DFT-r2SCAN run on OsInGa2 (Pc) finished: computed band gap Eg = 0.61 eV
DFT-HSE06 run on Na2Mg2BiSb (P4mm) finished: computed band gap Eg = 1.17 eV
DFT-HSE06 run on Ba1 O3 Th1 (I4/mmm) finished: computed band gap Eg = 5.09 eV
GW (G0W0 from r2SCAN) run on Ge1 P2 (P4̄2₁m) finished: computed band gap Eg = 1.78 eV
DFT-r2SCAN run on Cu1 Na1 O6 V2 (Immm) finished: computed band gap Eg = 0.00 eV
r2SCAN+D4 run on Al1 Li1 O6 Si2 (P1) finished: computed band gap Eg = 5.73 eV
DFT-PBE run on Co1 La1 Sn1 (P4/nmm) finished: computed band gap Eg = 0.00 eV
DFT-PBE run on Ga1 Li3 P2 (I4̄2d), non-spin-polarized finished: computed band gap Eg = 1.47 eV; vs experimental value: Ga1 Li3 P2 (Cmce): band gap 2.18 eV (powder, UV-Vis reflectance)